DFT results

* Zn3MoN4 (Pmn21): r²SCAN+SOC volume 12.1 Å3/atom [measured: volume 12.33 Å³/atom (295 K, diffraction)]
* GeO$_2$ (P2$_1$/c): LDA volume 13.7 Å3/atom [measured: GeO2 (P42/mnm): volume 9.26 Å³/atom (diffraction)]